hexagonal GeSi [P6_3/mmc], +1.2% strain applied along the [11-20] axis | PBE0@PBE | calculated minimum direct band gap: 1.794 eV
zinc-blende BeSe, -1.2% strain applied along the [111] axis | DFT-HSE06 | calculated minimum direct band gap: 5.498 eV [lab value: unstrained BeSe (zincblende, F-43m): smallest direct gap = 5.5 eV (direct gap at zone centre)]
orthorhombic Ge2HfO8Si [Cmm2] | DFT-PBE | calculated minimum direct band gap: 2.308 eV
orthorhombic HfO4Zr [Pmmn], biaxially strained by +1.6% in the (001) plane | GW (G0W0@PBE) | calculated minimum direct band gap: 5.546 eV
HfSSe, freestanding sheet | DFT (LDA) | calculated minimum direct band gap: 0.611 eV
orthorhombic Al2CaHfO6 [Imm2] | HSE06@PBE | calculated minimum direct band gap: 6.104 eV
monoclinic CdMgS4Zn2 [Pm], constrained to the MgCdZn2Se4 lattice | DFT-PBE | calculated minimum direct band gap: 1.384 eV
2H-S2Sn | GW (G0W0@LDA) | calculated minimum direct band gap: 2.538 eV [lab value: smallest direct gap = 2.88 eV (CdI2 type, single crystal, forbidden direct transitions, optical absorption)]
InGa4N5 [I-4] | DFT-PBE | calculated minimum direct band gap: 1.281 eV [lab value: InGa4N5 (alloy, P63mc): band gap = 2.58 eV (film, 51 nm, band-edge photoluminescence peak)]
hexagonal GaP | DFT-PBE | calculated minimum direct band gap: 1.286 eV [lab value: GaP (P63mc): band gap = 2.19 eV (nanostructure, film, 10 K, photoluminescence excitation)]
Ga3AlO6 [R3], +2% biaxial strain in the (0001) plane | PBE0@PBE | calculated minimum direct band gap: 5.015 eV [lab value: Al0.5Ga1.5O3 (alloy, monoclinic beta, C2/m): band gap = 5.15 eV (film, XPS energy loss onset)]
monoclinic AlO3Sc [C2/m], biaxially strained by +1.5% in the (001) plane | vdW-DF2 | calculated minimum direct band gap: 4.181 eV